Simulation summary

wurtzite-derived Zn2PN3 was studied in DD-RSH-CAM, where its computed Eg^dir equals 5.782 eV. orthorhombic ordered CsNa0.5Li0.5Te0.5Se0.5 [#24] was studied in PBEsol+D3(BJ), where its cell volume per atom equals 31.5 Å³/atom. Within PET-OMat-S (machine-learned potential), rhombohedral CdSe [#160] is found to have a cell volume per atom of 29.9 Å³/atom. In experiments on CdSe (P63mc), the volume is 28.05 Å³/atom (diffraction). Within r2SCAN+rVV10, Cu2TiBr6 [R-3] is found to have a min. optical phonon freq. at Γ (imag. as negative) of 44.69 1/cm. Within WC, tetragonal Ag2ScInS4 [#82] (remark: doubtful: it includes the strain energy of another functional's geometry) is found to have a formation energy referenced to the I-42d phases of AgInS2 and AgScS2 of 7.460 meV per atom. Within GGA-PBEsol, orthorhombic ordered Sn0.75Ge0.25O2 [#71] is found to have a cell volume per atom of 11.5 Å³/atom. MgAl2SiO6 [R-3] was studied in GGA-PBEsol, where its compression modulus equals 197 GPa. Within LC-ωPBE, trigonal HfSn2O6 [#162] (-1.2% [0001] uniaxial strain) is found to have a min. optical phonon freq. at Γ (imag. as negative) of 108.3 1/cm. Within MACE-MPA-0 (machine-learned potential), AuPbAsO4 [P-1] (remark: doubtful: it relaxed to a cell whose proportions differ from the given one's by over 8%; without LO-TO splitting) is found to have a highest phonon wavenumber at q = 0 (without LO–TO splitting) of 769 1/cm. Hf2SnPtSe8 [P3m1] (on the lattice of Hf2SnPtS8) was studied in rVV10, where its density of states within about 0.4 eV of the Fermi energy equals 0.188 states/eV per atom. PtRuCuAl [P42/mmc] was studied in HISS, where its net magnetization equals 0.35 Bohr magnetons per atom. Within MACE-MPA-0 (machine-learned potential), tetragonal ScPt2In [#119] is found to have a compression modulus of 137 GPa. orthorhombic RbNa2AgO2 [#58] was studied in MACE-MPA-0 (machine-learned potential), where its compression modulus equals 33 GPa. Within HSE, tetragonal SrCuPF [#129] (at the lattice parameters of SrCuAsF) (remark: without LO-TO splitting) is found to have a highest phonon wavenumber at q = 0 (without LO–TO splitting) of 277 1/cm. cubic MnFeNiGa [#216] was studied in HSE (remark: doubtful: the run may have ended in a false, metastable or unconverged electronic or spin state; without LO-TO splitting), where its highest phonon wavenumber at q = 0 (without LO–TO splitting) equals 289 1/cm. Within GGA-PBEsol, tetragonal Cs4TlI4Cl [#79] (+0.8% [100] uniaxial strain) is found to have a cell volume per atom of 50.8 Å³/atom. Within PET-OMat-S (machine-learned potential), monoclinic ordered In0.5Ga0.5Y2N3 [#8] is found to have a min. optical phonon freq. at Γ (imag. as negative) of 84.23 1/cm. Within GGA-PBEsol, Ag2TeI4 [I4/m] is found to have a min. optical phonon freq. at Γ (imag. as negative) of 34.13 1/cm, a relative permittivity εr (electronic contribution, averaged over directions) of 7.321 and a polarization-averaged long-wavelength refractive index of 2.706. tetragonal Sn13C [#119] was studied in rVV10, where its density of states within about 0.4 eV of the Fermi energy equals 0.215 states/eV per atom. tetragonal ordered In0.75Ga0.25P [#115] was studied in r²SCAN (remark: without LO-TO splitting), where its highest phonon wavenumber at q = 0 (without LO–TO splitting) equals 349 1/cm. TiO2(B) (+1% [001] uniaxial strain) was studied in r²SCAN, where its maximum first-shell O–neighbour separation r_max equals 2.150 Å and its mean strain normal to the load axis equals -0.313 %. Within vdW-DF3-opt2, trigonal Sc2O2Se [#164] (remark: without LO-TO splitting) is found to have a highest phonon wavenumber at q = 0 (without LO–TO splitting) of 495 1/cm. Within MACE-MPA-0 (machine-learned potential), orthorhombic Nb4Pt [#69] is found to have a cell volume per atom of 17.6 Å³/atom. Within r²SCAN, orthorhombic PbSi4C [#44] (uniaxial strain ∥ [010]: -3.6%, transverse dimensions constant) (remark: doubtful: the k-mesh, or the interpolation on it, may be too coarse) is found to have a minimum distance from C to its nearest neighbors of 1.959 Å and a maximum first-shell C–neighbour separation r_max of 1.959 Å. trigonal AuCuAl [#156] was studied in HSE, where its computed electronic band gap equals 0.00 eV. Within PET-OMAD-S (machine-learned potential), rhombohedral Sc5Al2N7 [#166] ((0001) biaxial strain, ε = +1%) is found to have an E_strained − E_unstrained of 3.229 meV per atom and an average in-plane stress (tensile positive) of 4.904 GPa. Within r2SCAN+SOC, trigonal Nb6CN2 [#162] is found to have a formation energy of -0.92 eV atom⁻¹. cubic TaRuAs [#216] ((111) biaxial strain, ε = +3%) was studied in PBEsol+DMFT, where its highest long-lived on-site d-electron moment in the paramagnetic (PM) phase equals 0.044 Bohr magnetons and its max. d-shell μ_inst equals 1.459 Bohr magnetons. hexagonal ZrAgAl [#187] was studied in MACE-MPA-0 (machine-learned potential), where its formation energy equals -0.30 eV atom⁻¹. tetragonal ordered Mg0.4Cd0.6Te [#119] (+0.8% [100] uniaxial strain) was studied in HSE, where its computed electronic band gap equals 2.11 eV. In the lab, Mg0.4Cd0.6Te (alloy, F-43m) shows a band gap of 2.35 eV (film, 5 K). ZnGa7 [Fm-3m] was studied in PET-OMat-S (machine-learned potential) (remark: without LO-TO splitting), where its highest phonon wavenumber at q = 0 (without LO–TO splitting) equals 135 1/cm. Within PBEsol+U, wolframite-type NiWO4 ((001) biaxial strain, ε = -1%) (remark: not the ground state) is found to have a maximum site-projected spin moment of 1.768 Bohr magnetons. Measurements on unstrained NiWO4 (P2/c) find an ordered moment of 2.25 μB (single crystal, for Ni, single-crystal neutron diffraction).